compound & space group & theory & cell volume per atom [Å3/atom] & experiment \\
\hline
cubic BaZrO3 & Pm-3m & r2SCAN & 14.9 & volume 14.73 Å³/atom (diffraction) \\